Calculated properties

Formula; Space group; Case; measured; Theory; Atomic volume [Å^3/atom]
BC3Nb2Ta2W4; Cm; -; -; r2SCAN+D3(BJ)-ATM; 13
L21 AlCo2Cr; -; +2% biaxial strain in the (001) plane; -; optB88-vdW; 12
Ag5AlF8; C2/m; -; -; GGA-PBEsol; 15
ordered Mg0.25Cd0.5Zn0.25S; R3m; -; -; HSE03; 23
delafossite copper indium oxide; -; -1.5% uniaxial strain along [11-20]; unstrained CuInO2 (R-3m): volume = 13.60 Å³/atom (diffraction); HISS; 13
BIn3N4; P-43m; -; -; rSCAN; 12
CuPd; P-6m2; -; CuPd (Pm-3m): volume = 13.34 Å³/atom (diffraction); DFT-LDA; 13
Ti3Mo2Pt; P4/mmm; at 6 GPa; -; HISS; 15
cubic magnesium peroxide; -; -4.5% biaxial strain in the (001) plane; -; GAM; 9
Hf3ZrCN3; Pmm2; -; -; r2SCAN-L; 12
antiperovskite Sr3SnO; Pm-3m; -; -; r²SCAN; 27
zinc-blende BP; F-43m; -; volume = 11.68 Å³/atom (diffraction); optPBE-vdW; 12
Ba3HfO9TiZr; P3m1; -; -; GGA-PBEsol; 14
Ag2BInS4; I-4; +2% biaxial strain in the (001) plane; -; WC; 20
Zr4N; Pm-3m; -; -; LAK; 20
LaAg2Al2; I4/mmm; -; -; GGA-PBEsol; 21